Calculated properties

Pd₂Au₅AgHg in Cm; SOGGA; volume: 16 Å³ per atom
CdSbO2Cl in P21/m; CHGNet 0.3.0 (machine-learned potential); volume: 19 Å³ per atom
Sr₃Ca₅Ni₂S₁₂ in R32; HSE06; volume: 22 Å³ per atom
VSnS₄ in P2₁/c; r2SCAN (remark: doubtful); volume: 20 Å³ per atom
SrMo₃W₃S₈ in P1; r2SCAN (remark: doubtful: the cells may differ in a second way, such as a distortion that only some of them made, so their differences needn't come from the stated change); volume: 19 Å³ per atom
Cd₂Zn₄S₂TeSe₃ in Cm; vdW-DF-C09; volume: 25 Å³ per atom
YAg2Al in Fm-3m; SevenNet-l3i5 (machine-learned potential); volume: 20 Å³ per atom
Zr₁₀Ga₂Cd₃In in Fmm2; PBEsol; volume: 21 Å³ per atom
stannite Cu2HgGeTe4 in I-42m; PBEsol; volume: 28 Å³ per atom
BaSrCa2Zn2N4 in Amm2; r²SCAN+SOC; volume: 19 Å³ per atom
YAuSi in P-62m; PBEsol; volume: 19 Å³ per atom [lab value: YAuSi (P63mc): volume = 20.03 Å³/atom (diffraction)]
Hf₄ZrTiN₄O₆ in Cm; r2SCAN; volume: 14 Å³ per atom
KTlInF₇ in Amm2; HSE06; volume: 16 Å³ per atom
La₂Ru₂GeSi in P4mm; HSE12; volume: 22 Å³ per atom
KAuSe2 in P4/mbm; MACE-MPA-0 (machine-learned potential); volume: 30 Å³ per atom [lab value: volume = 27.16 Å³/atom (diffraction)]
BeZn₂CdSeTe₃ in Cm; PBEsol; volume: 26 Å³ per atom
La₂RhSn₄ in Amm2; PBEsol; volume: 26 Å³ per atom
Ni₄Pt₄Cu in I4/mmm; PBEsol; volume: 13 Å³ per atom
Sc3RuCoAl4 in P-6; optPBE-vdW; volume: 17 Å³ per atom
KTlLiRhF₆ in F4̄3m; vdW-DF-C09; volume: 13 Å³ per atom
Ga₄AlAsSb₄ in Cm; PET-OMat-S+D3(BJ) (machine-learned potential); volume: 28 Å³ per atom
NaAgC₂ in P4/mmm; HSE06; volume: 19 Å³ per atom
α-cristobalite germanium dioxide in P4₁2₁2; HSE06; volume: 16 Å³ per atom [lab value: GeO2 (P42/mnm): volume = 9.26 Å³/atom (diffraction)]
Eu₂PBr in R3̄m; PBEsol; volume: 27 Å³ per atom [lab value: volume = 30.39 Å³/atom (diffraction)]
ZrTiTa₁₂W₂ in Fm3̄; EAM (force field); volume: 19 Å³ per atom
NbIr₈ in I4/mmm; PBEsol; volume: 14 Å³ per atom
KCoCl₃ in P6₃/mmc; HSE06; volume: 25 Å³ per atom
V12Cr2FeRu in I4/mmm; PBEsol; volume: 12 Å³ per atom
HfTiTa₂Se₈ in P1̄; r²SCAN+rVV10; volume: 23 Å³ per atom
Ba₂CuO₃ in Immm; r²SCAN+rVV10; volume: 17 Å³ per atom
HfTa2SiGe in Pmc21; PET-MAD-S 1.6 (machine-learned potential); volume: 17 Å³ per atom
W₂Mo₂NbCrC₆ in Cm; HSE06; volume: 10 Å³ per atom